Simulation summary

With r²SCAN, we obtain for BN4Zr5 (#87) a V/N of 12.5 Å³/atom.
With r²SCAN, we obtain for Th3P4-type As4Th3 a V/N of 25.2 Å³/atom.
With GGA-PBEsol, we obtain for CoMnSi2 (#4) a V/N of 10.8 Å³/atom.
Calculations on Fe4KO12Si3 (#1) with r2SCAN+U yield a V/N of 12.5 Å³/atom.
Measurements on Bi3O2S3 (I4/mmm) find a volume of 20.31 Å³/atom (diffraction). Calculations on Bi3O2S3 (#139) with r2SCAN+rVV10 yield a V/N of 20.5 Å³/atom.
Calculations on GdCoRuGe2 (I-4m2) with r²SCAN yield a V/N of 16.8 Å³/atom.
In experiments on CaMoO3 (Pnma), the volume is 11.84 Å³/atom (diffraction). With HSE, we obtain for perovskite CaMoO3 a V/N of 11.8 Å³/atom.
Calculations on B6Nb5 (#65) with r²SCAN yield a V/N of 10.8 Å³/atom.